Calculated properties

Q: What does hybrid DFT (HSE06) give for BiVO4 (I41/acd)?
A: The calculated least direct gap is 4.11 eV.

Q: What does hybrid DFT (HSE06) give for ZnCN2 (I-42d, tetragonal)?
A: The calculated least direct gap is 5.24 eV, the density is 3.26 g/cm³ and the energy above competing phases is -85 meV/atom.

Q: What does hybrid DFT (HSE06) give for Li4WO5 (P-1, triclinic)?
A: The calculated least direct gap is 5.09 eV.
In experiments on it, the band gap is 4.12 eV (powder, UV-Vis diffuse reflectance).

Task: estimate the r2SCAN+rVV10 result for CoSiTe (Pbca).
Answer: calculated least direct gap 0.44 eV

Task: estimate the hybrid DFT (HSE06) result for Ba2PdF6 (Cmce, orthorhombic).
Answer: calculated least direct gap 4.02 eV and calculated band gap with spin-orbit coupling 3.89 eV

Q: What does hybrid DFT (HSE06) give for Zn2NiO4 (C2/m, monoclinic)?
A: The calculated least direct gap is 1.69 eV.

Q: What does hybrid DFT (HSE06) give for Cs3TaO3(O2) (Pnma, orthorhombic)?
A: The calculated least direct gap is 5.41 eV and the calculated band gap with spin-orbit coupling is 5.36 eV.

Q: What does hybrid DFT (HSE06) give for Rb2Ga2Se3 (C2/m)?
A: The calculated least direct gap is 2.01 eV and the calculated band gap with spin-orbit coupling is 1.99 eV.

Q: What does hybrid DFT (HSE06) give for YBiO4 (P4/nbm, tetragonal)?
A: The calculated least direct gap is 2.57 eV, the calculated band gap with spin-orbit coupling is 2.58 eV, the density is 7.71 g/cm³ and the energy above competing phases is 24 meV/atom.

Task: estimate the r2SCANh result for Cd3Zn4Al4Se12 (P1).
Answer: calculated least direct gap 2.98 eV, density 4.72 g/cm³ and energy above competing phases 41 meV/atom

Q: What does hybrid DFT (HSE06) give for cubic CsLiMoO4?
A: The calculated least direct gap is 6.15 eV.
In the lab, it shows an optical gap of 4.2 eV (single crystal, optical absorption edge).

Task: estimate the hybrid DFT (HSE06) result for Cd4Al6Te13 (I-43m).
Answer: calculated least direct gap 1.24 eV

Q: What does hybrid DFT (HSE06) give for BaSrSi3O8 (P21/c)?
A: The calculated least direct gap is 6.22 eV.

Task: estimate the hybrid DFT (HSE06) result for Al14Sb17 (R3m, rhombohedral).
Answer: calculated least direct gap 0.94 eV and calculated band gap with spin-orbit coupling 0.79 eV

Task: estimate the hybrid DFT (HSE06) result for Cu10Mn2Sb4S13 (I-42m, tetragonal).
Answer: calculated least direct gap 2.07 eV, density 4.72 g/cm³ and energy above competing phases 16 meV/atom

Q: What does hybrid DFT (HSE06) give for V5O6 (Cm, monoclinic)?
A: The calculated least direct gap is 1.07 eV, the density is 5.17 g/cm³ and the energy above competing phases is 18 meV/atom.

Task: estimate the HSE06+D3 result for ordered GaTe0.5Se0.5 (Pmma, orthorhombic).
Answer: calculated least direct gap 1.27 eV, calculated band gap with spin-orbit coupling 1.01 eV, density 5.51 g/cm³ and energy above competing phases 17 meV/atom
As measured, GaTe0.5Se0.5 (alloy, monoclinic, C2/m) has a band gap of 1.8 eV (nanostructure, photoluminescence).

Task: estimate the hybrid DFT (HSE06) result for ZnSnP2 (Cm).
Answer: calculated least direct gap 1.37 eV
Experimentally, ZnSnP2 (chalcopyrite, I-42d) has a band gap of 1.66 eV (at Γ).

Q: What does hybrid DFT (HSE06) give for Be2Sn3Se3S3Cl4 (P-1, triclinic)?
A: The calculated least direct gap is 1.99 eV.

Q: What does hybrid DFT (HSE06) give for LuOF (R-3m, rhombohedral)?
A: The calculated least direct gap is 6.95 eV and the calculated band gap with spin-orbit coupling is 6.87 eV.

Task: estimate the r2SCANh result for LiSiSe2 (P-1).
Answer: calculated least direct gap 2.90 eV, calculated band gap with spin-orbit coupling 2.79 eV, density 3.45 g/cm³ and energy above competing phases 11 meV/atom

Task: estimate the HSEsol result for ZnBeSi2N4 (Pc, monoclinic).
Answer: calculated least direct gap 6.25 eV, density 4.24 g/cm³ and energy above competing phases 31 meV/atom

Q: What does DFT (r2SCAN) give for CaSnI4 (P2/m, monoclinic)?
A: The calculated least direct gap is 2.83 eV.

Q: What does hybrid DFT (HSE06) give for Hf3Sn2O8 (P2_1/c, monoclinic)?
A: The calculated least direct gap is 1.86 eV and the calculated band gap with spin-orbit coupling is 1.79 eV.

Q: What does hybrid DFT (HSE06) give for Ba2ZnTeF4 (Pm)?
A: The calculated least direct gap is 2.69 eV and the calculated band gap with spin-orbit coupling is 2.52 eV.

Q: What does hybrid DFT (HSE06) give for K4Sn2GeSi (I-4)?
A: The calculated least direct gap is 1.51 eV and the calculated band gap with spin-orbit coupling is 1.37 eV.

Task: estimate the r2SCAN+rVV10 result for K2VSbSe2S3 (Pm, monoclinic).
Answer: calculated least direct gap 1.53 eV

Task: estimate the hybrid DFT (HSE06) result for Zn4BeS5 (I-4m2, tetragonal).
Answer: calculated least direct gap 3.81 eV

Q: What does hybrid DFT (HSE06) give for ordered CaTe0.5S0.5 (R-3m, rhombohedral)?
A: The calculated least direct gap is 3.12 eV and the calculated band gap with spin-orbit coupling is 1.86 eV.

Task: estimate the hybrid DFT (HSE06) result for Mg3Sc6Zr2Te14Se2 (R3m).
Answer: calculated least direct gap 0.80 eV

Task: estimate the hybrid DFT (HSE06) result for Mg2SnP2Te (I-4m2, tetragonal).
Answer: calculated least direct gap 1.51 eV and calculated band gap with spin-orbit coupling 1.33 eV

Task: estimate the hybrid DFT (HSE06) result for Lu4Al2O9 (P2_1/c, monoclinic).
Answer: calculated least direct gap 5.79 eV and calculated band gap with spin-orbit coupling 5.76 eV